Relaxed structures from a DFT study of GaP (F-43m) with Sn on 3.12% of the Ga sites (7.7×10²⁰ cm⁻³); periodic array of neutral dopants, at the undoped r2SCAN lattice

They can include metastable forms, forms that only their symmetry keeps from distorting, and reference structures, such as a clean host or a free molecule. Many lattices were held, and may come from another functional.

A doped cell (31 Ga, 32 P and 1 Sn atoms), relaxed in r2SCAN on the undoped crystal's lattice:
64
Lattice="10.904 0 0 0 10.904 0 0 0 10.904" pbc="T T T"
Sn 0 0 0
Ga 5.452 0 0
Ga 8.144 2.759 0.019
Ga 0 5.452 0
Ga 5.452 5.452 0
Ga 2.759 8.144 0.019
P 1.443 1.443 1.443
P 6.808 1.364 1.364
P 4.099 4.099 1.368
P 9.54 4.096 1.364
P 1.364 6.808 1.364
P 6.805 6.805 1.368
P 4.096 9.54 1.364
P 9.461 9.461 1.443
Ga 5.452 2.73 2.73
Ga 2.73 5.452 2.73
Ga 8.174 5.452 2.73
Ga 5.452 8.174 2.73
Ga 8.144 0.019 2.759
Ga 10.885 2.759 2.759
Ga 0.019 8.144 2.759
Ga 2.759 10.885 2.759
P 4.099 1.368 4.099
P 9.54 1.364 4.096
P 1.368 4.099 4.099
P 6.814 4.09 4.09
P 4.09 6.814 4.09
P 9.536 6.805 4.099
P 1.364 9.54 4.096
P 6.805 9.536 4.099
Ga 0 0 5.452
Ga 5.452 0 5.452
Ga 2.73 2.73 5.452
Ga 8.174 2.73 5.452
Ga 0 5.452 5.452
Ga 5.452 5.452 5.452
Ga 2.73 8.174 5.452
Ga 8.174 8.174 5.452
P 1.364 1.364 6.808
P 6.805 1.368 6.805
P 4.09 4.09 6.814
P 9.536 4.099 6.805
P 1.368 6.805 6.805
P 6.814 6.814 6.814
P 4.099 9.536 6.805
P 9.54 9.54 6.808
Ga 2.759 0.019 8.144
Ga 0.019 2.759 8.144
Ga 10.885 8.144 8.144
Ga 8.144 10.885 8.144
Ga 5.452 2.73 8.174
Ga 2.73 5.452 8.174
Ga 8.174 5.452 8.174
Ga 5.452 8.174 8.174
P 4.096 1.364 9.54
P 9.461 1.443 9.461
P 1.364 4.096 9.54
P 6.805 4.099 9.536
P 4.099 6.805 9.536
P 9.54 6.808 9.54
P 1.443 9.461 9.461
P 6.808 9.54 9.54
Ga 2.759 2.759 10.885
Ga 8.144 8.144 10.885
